First-principles data

Compound, Symmetry, Case, Functional, Remark, Result, experiment
Ni2GeSi, P21, -, GGA-PBE, -, V/N 12.4 Å³ per atom, -
In2Cu3ScO6, C2/m, -, GGA-PBEsol, doubtful, directionally averaged hole effective mass (harmonic mean) 2.752 m_0, -
ZnRuPBi, R3m, -, GGA-PBE, -, electronic DOS in a window of about ±0.2 eV centered on the Fermi energy 0.532 states/eV per atom; Fermi velocity averaged over the Fermi surface 5.802 10⁵ m/s, -
BiInSb4Se6Te3, -, atomically thin sheet, GGA-PBE, doubtful, E_vac − E_CBM 4.43 eV, -
Sn4SSe5Te2, P3m1, (0001) in-plane biaxial strain of +3%, revTPSS, -, theoretical band gap 0.00 eV, -
OsZrPbSrO6, I-4, -, GGA-PBEsol, -, total magnetic moment per atom 0.20 μB/atom, -
B1 indium mononitride, -, -, DFT-LDA, -, isotropic shear modulus μ (Hill approximation) 111.2 GPa; aggregate Young's modulus Y (VRH) 280.2 GPa; C11 310.8 GPa; C12 136.5 GPa; C44 130.9 GPa, -
CoAl2O4, Fd-3m, -, r²SCAN, doubtful, me* 3.67 m_0, -
In2B5P2Sb5, Cm, -, GGA-PBEsol, -, mean bond length between the B site and its 4 nearest neighbours 2.211 angstrom, -
Al6NbTa, C2/m, -, PET-OMat-S (machine-learned potential), -, isotropic shear modulus μ (Hill approximation) 91.82 GPa; aggregate Young's modulus Y (VRH) 221.8 GPa, -
AlTlMg2Br8, Cmmm, -, PBE+D4, -, directionally averaged hole effective mass (harmonic mean) 0.527 m_0, -
1T-SnSSe, -, (0001) in-plane biaxial strain of -1.2%, HSE06@PBE, -, theoretical band gap 1.39 eV, "SnSSe (alloy, P-3m1): band gap 1.59 eV (nanostructure, diffuse reflectance)"